We ran DFT (PBE) on NbMoSe4 (Cm) (remark: doubtful) and found that its D(E) averaged from about 0.4 eV below to about 0.4 eV above EF is 0.477 states/eV per atom.

We ran DFT (r2SCAN) on a neutral As vacancy (site 2 of 2) in Cu6Hg3As4S12 (R3) (25-atom cell) (remark: doubtful) and found that its total magnetic moment per cell is 0.232 Bohr magnetons and its largest atomic spin magnetic moment is 0.021 Bohr magnetons.

When CdAl2SnSb4 (Cm) is calculated with DFT (PBEsol), the E_f is -0.03 eV atom⁻¹.

Experimentally, Ag3AsO4 (P-43n) has a volume of 14.31 Å³/atom (diffraction). When Ag3AsO4 (P-43n) is calculated with DFT (PBE), the atomic volume is 15.2 Å^3/atom.

When Mg2Zn5CdO8 (Pm) is calculated with MACE-MPA-0+D3(BJ) (machine-learned potential), the E_f is -1.82 eV atom⁻¹.

We ran PET-OMat-S (machine-learned potential) on the (110) surface of TiCo (Pm-3m) (10.4 Å film) and found that its specific surface energy is 1.71 J/m2.

As measured, Ga0.8In0.2As (alloy, F-43m) has a band gap of 1.13 eV (film, 300 K, direct, epitaxial single crystal on (100) GaAs, n = 1e17 to 1e18 cm-3, electroreflectance). We ran hybrid DFT (HSE06) on an InGa4As5(100) slab (I-4) (13.7 Å film) and found that its calculated direct gap Eg,dir is 1.386 eV.

When the (110) surface of SnSeS (Imma) (8.0 Å film) is calculated with HSE06@PBE, the ionization potential (IP) is 6.35 eV.

When HfTiV2O8 (Cm) is calculated with hybrid DFT (HSE06), the largest atomic spin magnetic moment is 0.789 Bohr magnetons.

In the lab, bulk EuS (rock salt, Fm-3m) shows an optical gap of 1.65 eV (4f-5d transition). When a EuS(001) slab (Fm-3m) (8.6 Å film) is calculated with DFT (PBEsol), the calculated bandgap energy is 0.00 eV.

We ran PET-MAD-S 1.6 (machine-learned potential) on a Hf6C5(110) slab (C2/m) (9.4 Å film) and found that its specific surface energy is 2.85 J/m2.

We ran DFT (PBEsol) on Y3SeS2 (Immm) and found that its ρ_calc is 5.341 g/cm³, its mean nearest-neighbour (NN) spacing is 2.725 angstrom, its length of lattice vector a is 3.906 angstrom, its lattice constant b is 5.539 angstrom, its lattice parameter c is 11.78 angstrom and its mean bond length at the S site for 6-fold coordination is 2.742 angstrom.

When a Pb atom occupying a Ti lattice site (Pb_Ti) in NaTiO2 (R3m) (1 in 7) is calculated with DFT (r2SCAN), the length of lattice vector a is 3.074 angstrom, the lattice parameter c is 16.85 angstrom, the mean dopant-site bond length (CN = 6) is 2.418 angstrom and the lattice volume change on a per-atom basis is 8.572 %.

Experiment gives FeB (beta-FeB type, Pnma) a saturation moment per atom of 0.55 μB (4 K, magnetometry). When FeB (Cmcm) is calculated with DFT (LDA), the total magnetic moment per atom is 0.54 μ_B/atom.

When a CoNiB2(010) slab (Amm2) (4.4 Å film) is calculated with DFT (LDA), the D(E) averaged from about 0.2 eV below to about 0.2 eV above EF is 0.692 states/eV per atom.

We ran MACE-MPA-0 (machine-learned potential) on CoNiGeSi (Pmc21) and found that its shear modulus (VRH average) is 75.68 GPa and its VRH-averaged elastic modulus E is 197.0 GPa.